Simulation summary

rhombohedral yttrium vanadium oxide Y3VO6 (R-3, no. 148), element: O, face: (0 0 1) | r2SCAN+U | formation energy of a surface O vacancy 5.24 eV
cubic calcium aluminum nitride Ca3AlN (Pm-3m, no. 221) | DFT-r2SCAN | atomic volume 23.4 Å³ per atom
triclinic intermetallic Ti2Ta4Nb5 (P-1, no. 2) | r2SCAN+rVV10 | density 10.96 g/cm^3 | formation energy with respect to competing phases 25 meV atom⁻¹ | E_coh per atom 6.98 eV per atom | density of states at the Fermi energy 1.34 per eV per atom
monoclinic CaLaFeTiO6 (P21, no. 4), neutral O vacancy defect | DFT-r2SCAN | total magnetic moment change ΔM upon vacancy formation 1.03 μ_B
monoclinic Cu16InAl15Se16S16 (C2, no. 5) | r2SCANh | calculated band gap Eg 2.42 eV
monoclinic yttrium rhodium niobium oxide Y7RhNb8O32 (C2, no. 5), non-spin-polarized | r2SCANh | calculated band gap Eg 2.97 eV
Hf3GeO8 (I-42m) | r2SCAN, of the electrons alone, at long wavelengths | refraction index 2.126 | linear birefringence 0.078
orthorhombic calcium platinum antimonide CaPtSb (Pnma, no. 62) | DFT-r2SCAN | bulk modulus 91 GPa
orthorhombic CaYO(BO3) (Pnma, no. 62) | DFT-r2SCAN | bulk modulus 102 GPa
η-carbide-type Zr3Zn3O (3 3 1) surface | DFT-r2SCAN | surface energy 1.73 J/m²
Ti4Cu2In5 (I4/mmm) | DFT-r2SCAN | formation energy -0.10 eV per atom
rhombohedral MgCdTeSe (R3m, no. 160) | r2SCAN+rVV10 | magnetic moment per atom 0.00 Bohr magnetons per atom
CaTi3O7 (Pnma), (100) surface | DFT-r2SCAN | VBM depth below vacuum 5.32 eV
trigonal intermetallic MnCo2 (P-3m1, no. 164), N interstitial defect | DFT-r2SCAN | binding energy for single-N insertion -0.51 eV | V(host + one N atom) − V(host) 6.7 Å^3 | M_tot(host cell + one N atom) − M_tot(host cell) -0.31 μ_B
ZrSnTe3 (Pnma) | r2SCAN+rVV10 | formation energy -0.72 eV per atom
monoclinic magnesium iridium oxide MgIrO4 (1 2 0) surface (P2/c, no. 13) | DFT-r2SCAN | surface energy 1.06 J/m²
monoclinic calcium yttrium bismuth selenide CaYBiSe4 (1 1 1) surface (P2/m, no. 10) | DFT-r2SCAN | surface energy 0.36 J/m²
Mn14FeCo (P4/mmm), (001) surface | DFT-r2SCAN | H adsorption energy (r2SCAN) -0.57 eV | N adsorption energy (r2SCAN) -1.99 eV | r²SCAN adsorption energy difference ΔE_H* − ΔE_N* 1.42 eV
smirnite (Bi2O2(TeO3)) | r2SCAN+rVV10 | shear modulus G 31 GPa | Young modulus 77 GPa
tetragonal silver mercury tin telluride Ag2HgSnTe4 (I-42m, no. 121) | HSE06+D3 | calculated smallest direct gap 0.38 eV | calculated Eg^SOC 0.13 eV | density 6.75 g/cm^3 | formation energy with respect to competing phases 47 meV atom⁻¹
monoclinic lanthanum aluminum oxide La4Al6O15 (C2/c, no. 15) | an estimate of Ce³⁺'s light (PBEsol ΔSCF and a learned potential's force constants) | Ce(III) luminescence Stokes shift (est.) 0.31 eV | predicted full width at half maximum of each of the two Ce³⁺ emission sub-bands at 300 K 227 meV
Cu2MoBr6 (R-3) | r2SCAN+rVV10 | formation energy -0.53 eV per atom
monoclinic Ag2CdSnSe3S (Cm, no. 8) | r2SCAN+rVV10 | calculated band gap Eg 0.23 eV
tetragonal barium zirconium nitride BaZrN2 (P4/nmm, no. 129) | G0W0 from r2SCAN (with r2SCAN's spin-orbit coupling added) | calculated direct QP gap (G₀W₀+SOC) 2.16 eV | calculated Eg,dir − Eg (G0W0+SOC) 0.00 eV